Compound; Space group; System; Functional; Remark; Result; experiment
wurtzite CdSe; P63mc; -; DFT (r2SCAN); -; computed Eg^dir 1.09 eV; band gap 1.73 eV (bulk)
M-type hexaferrite PbFe12O19; -; on the r2SCAN+U structure; hybrid DFT (HSE06); -; computed bandgap 2.8 eV; band gap 2.3 eV
InTe; Fm-3m; -; r²SCAN0; without LO-TO splitting; highest phonon wavenumber at q = 0 (without LO–TO splitting) 80 cm⁻¹; -
Ca(OH)2; P-3m1; -; BLYP, Reuss's bound, as under hydrostatic pressure; -; bulk modulus 14 GPa; bulk modulus 32.4 GPa (trigonal portlandite (brucite group), single crystal, Brillouin spectroscopy)
SiI4; Pa-3; -; vdW-DF-cx; -; length of lattice vector a 11.762 Å; a = 11.9 Å (cubic, DI_1 type, single crystal)
ilmenite cobalt metatitanate; -; -; RPBE; in its own antiferromagnetic order; magnetization M 0.0 μB/atom; -
fluorite-type strontium dichloride; Fm-3m; -; BLYP; without LO-TO splitting; highest phonon wavenumber at q = 0 (without LO–TO splitting) 166 cm⁻¹; -
tetragonal CsAuI3 perovskite; I4/mmm; -; HSEsol; -; atomic volume 41 Å^3/atom; volume 41.49 Å³/atom (297 K, diffraction)